| Crystal | Space group | System | experiment | Functional | Remark | Result |
|---|---|---|---|---|---|---|
| face-centered cubic Ta | - | - | - | PBE | doubtful: the cell is unstable against strain in DFT | elastic stiffness constant C11 114.5 GPa; elastic stiffness constant C12 230.7 GPa; elastic stiffness constant C44 62.78 GPa |
| rhombohedral Mg2Zn5O7 | R3m, #160 | - | - | MACE-MPA-0 (machine-learned potential) | - | elastic stiffness constant C44 37.61 GPa; Voigt-Reuss-Hill Poisson ratio ν_VRH 0.344; isotropic aggregate VP 6.280 km s⁻¹; aggregate shear-wave velocity VS 3.065 km s⁻¹; Debye temperature derived from elastic moduli 443.3 K |
| rhombohedral In4PAsSb2 | R3m, #160 | -1.5% isotropic strain within the (0001) plane | - | r2SCAN | doubtful | N(E) within ~0.2 eV of EF 0.029 states/eV per atom |
| tetragonal YFe4Al8 | I4/mmm, #139 | +1.6% isotropic strain within the (001) plane | unstrained YFe4Al8 (I4/mmm): a = 8.756, c = 5.045 Å (single crystal, single-crystal X-ray diffraction) | PBEsol | - | a 8.753 angstrom; cell length c 4.942 angstrom; density 4.632 g/cm³; mean distance to the closest neighbouring atom 2.577 angstrom; shortest Al–neighbor distance in the first coordination shell 2.526 angstrom; maximum first-shell bond length around aluminum 3.165 angstrom |
| monoclinic SnSiO4 | C2/m, #12 | +2% isotropic strain within the (100) plane | - | LDA | doubtful | hole effective mass (harmonic mean over directions) 2.340 m_0 |
| trigonal Cd2SeTe | P3m1, #156 | - | - | PBE+D3 | without LO-TO splitting | highest optical phonon frequency at Γ 176 cm-1 |
| Ba3HfNb2O9 | P4/mmm | - | - | r2SCAN | - | formation energy per atom -3.36 eV per atom |
| GaSe | - | nanosheet | - | vdW-DF2 | without LO-TO splitting | highest optical phonon frequency at Γ 275 cm-1 |
| monoclinic InCu7O4 | C2/m, #12 | - | - | PBE | - | average volume per atom 14.9 Å³/atom |
| rhombohedral NaBiTi2O6 | R3, #146 | at 4 gigapascals | - | SevenNet-0+D3(BJ) (machine-learned potential) | - | average volume per atom 11.4 Å³/atom |
| orthorhombic SnGe2N4 | Imma, #74 | -1% isotropic strain within the (001) plane | - | r²SCAN+rVV10 | - | average volume per atom 10.8 Å³/atom |
| trigonal WTaSe3Te | P3m1, #156 | +1.2% isotropic strain within the (0001) plane | - | rev-vdW-DF2 | - | N(E) within ~0.2 eV of EF 0.475 states/eV per atom; strain energy per atom 3.602 meV per atom; direction-averaged in-plane stress σip (positive for tension) 2.189 GPa |
| hexagonal CaGa2P2 | P63/mmc, #194 | - | - | PET-OMAD-S (machine-learned potential) | - | elastic stiffness constant C44 44.03 GPa; Voigt-Reuss-Hill Poisson ratio ν_VRH 0.220; isotropic aggregate VP 5.716 km s⁻¹; aggregate shear-wave velocity VS 3.425 km s⁻¹; Debye temperature derived from elastic moduli 412.0 K |
| tetragonal HfZr3O8 | I-42m, #121 | ε_[110] = +1%, uniaxial | - | PBEsol | - | mean transverse normal strain -0.330 % |
| orthorhombic VWN2 | Pmm2, #25 | - | - | PBEsol | - | minimum optical phonon frequency ω_min at the Γ point (imaginary modes negative) 218.1 cm-1 |
| trigonal InB2AlN4 | P3m1, #156 | - | - | PW91 | - | hole effective mass (harmonic mean over directions) 0.612 m_0 |
| monoclinic Al8As7Sb | Pm, #6 | [010] axis strained by +2.4%, remaining dimensions unchanged | - | PBEsol | - | hole effective mass (harmonic mean over directions) 0.278 m_0; strain energy per atom 5.006 meV per atom; uniaxial stress (tension positive) 2.809 GPa |
| cubic NiGe | P213, #198 | - | - | PBEsol | - | formation energy per atom -0.24 eV per atom |
| monoclinic Ta3VO10 | Pm, #6 | - | - | PBE | - | conduction-band effective mass 0.71 m_0 |
| chalcopyrite CuAlSe2 | I-42d | -1.5% biaxial strain in the (001) plane | unstrained CuAlSe2 (I-42d): electronic permittivity = 6.3 (298 K, from refractive index squared); unstrained CuAlSe2 (chalcopyrite, I-42d): refractive index = 2.6 | PBEsol | doubtful | ⟨ε∞⟩ 8.315; directionally averaged long-wavelength refractive index 2.884 |
| orthorhombic Cd3F2Br2Cl2 | Fmmm, #69 | ε_[010] = +1%, uniaxial | - | HSE06@PBE | - | calculated Eg^dir 3.508 eV |
| tetragonal Ni2PtPd | I4/mmm, #139 | - | - | PBE | - | density 13.08 g/cm³; mean distance to the closest neighbouring atom 2.635 angstrom; a 3.838 angstrom; cell length c 7.222 angstrom; mean bond length between the Ni site and its 12 nearest neighbours 2.661 angstrom |
| W2Nb3 | Fmmm | +1% biaxial strain in the (001) plane | - | PBEsol | - | a 3.236 angstrom; b lattice parameter 4.576 angstrom; cell length c 22.68 angstrom; density 12.79 g/cm³; mean distance to the closest neighbouring atom 2.742 angstrom; shortest W–neighbor distance in the first coordination shell 2.686 angstrom |
| trigonal AlInAs2 | P-3m1, #164 | at 2 gigapascals | - | rVV10 | - | average volume per atom 25.2 Å³/atom |
| rhombohedral Ti3NbC4 | R-3m, #166 | - | - | MACE-MPA-0 (machine-learned potential) | - | K0 281 GPa |
| WMo3Te8 | Pmm2 | - | - | rev-vdW-DF2 | - | average volume per atom 25.6 Å³/atom |
| Ti3VB4 | Pm | +3% biaxial strain in the (001) plane | - | r2SCAN | - | calculated band-gap energy 0.00 eV |
| h-BN | P63/mmc | -1% biaxial strain in the (0001) plane | - | rev-vdW-DF2 | - | strain energy per atom 6.288 meV per atom; direction-averaged in-plane stress σip (positive for tension) -11.29 GPa |
| trigonal Zr4Al2CN | P-3m1, #164 | - | - | PBEsol | - | minimum optical phonon frequency ω_min at the Γ point (imaginary modes negative) 72.70 cm-1 |
| YCl3 | Pm-3m | - | YCl3 (C2/m): volume = 31.05 Å³/atom (diffraction) | PBE | - | average volume per atom 36.7 Å³/atom |
| trigonal PdAgCuBi | P3m1, #156 | with the lattice vectors of PdAgCuIn | - | PBEsol | - | out-of-plane (c-axis) ρλ product 11.96 10⁻¹⁶ Ω m² |
| cubic CaMn6O8 | Fm-3m, #225 | - | - | PBE+U | - | calculated E_CBM − E_VBM over the mesh k-points only (may exceed the true Eg, taken as 0 if below 0.1 eV) 0.00 eV |